According to DFT-HSE06, KZnP (space group P-6m2, no. 187) has a theoretical E<sub>g</sub> of 1.65 eV. At the r²SCAN+rVV10 level, Fr<sub>3</sub>NbTeS<sub>3</sub> (space group R3m, no. 160) shows a theoretical E<sub>g</sub> of 2.43 eV. According to DFT-HSE06, Bi3SCl7 (space group P3m1) has a theoretical E<sub>g</sub> of 3.34 eV. According to DFT-HSE06, Ac<sub>3</sub>Ga<sub>5</sub>SnO<sub>14</sub> (space group P321, no. 150) has a theoretical E<sub>g</sub> of 4.85 eV. At the DFT-HSE06 level, LaTe<sub>3</sub> (lanthanum tritelluride) (space group Cmcm, no. 63) shows a theoretical E<sub>g</sub> of 0.00 eV. In the lab, LaTe3 (Cmcm) shows a band gap of 0 eV (a metal, no gap). At the DFT-HSE06 level, RbBiCu<sub>2</sub>Cl<sub>6</sub> (space group R-3, no. 148) shows a theoretical E<sub>g</sub> of 3.50 eV. At the r²SCAN+rVV10 level, Cs4K2BiP (space group P-6m2) shows a theoretical E<sub>g</sub> of 0.33 eV. At the DFT-HSE06 level, CeNiSi (space group I4<sub>1</sub>md, no. 109) shows a theoretical E<sub>g</sub> of 0.00 eV.